Computed values

* MoAl2Ba3O9 (P-3m1): B3LYP+SOC computed band gap 3.60 eV
* Mn2NiPt9 (P-3m1), +0.8% biaxial strain in the (0001) plane: DFT-HSE06 computed band gap 0.00 eV
* PdTe2 (P-3m1), +1% [11-20] uniaxial strain: DFT-HSE06 computed band gap 0.00 eV; vs measured: unstrained PdTe2 (P-3m1): band gap 0 eV (a metal, no gap)
* Y2N (R-3m): r²SCAN+SOC computed band gap 0.00 eV
* Ag2GeTe3 (Cmc21): r²SCANh computed band gap 0.71 eV; vs measured: Ag2GeTe3 (phase not stated): band gap 0.25 eV (existence of the compound disputed)
* NaCl-type GaN, (111) plane strained biaxially by -2%: DFT-HSE06 computed band gap 2.11 eV; vs measured: unstrained GaN (hexagonal, P63mc): band gap 3.4 eV
* TaV2HfC4 (Pmm2), at the lattice parameters of TiV2TaC4: DFT-HSE06 computed band gap 0.00 eV
* ZrHf2Sc9 (Immm), -1.5% [010] uniaxial strain: rev-vdW-DF2 computed band gap 0.00 eV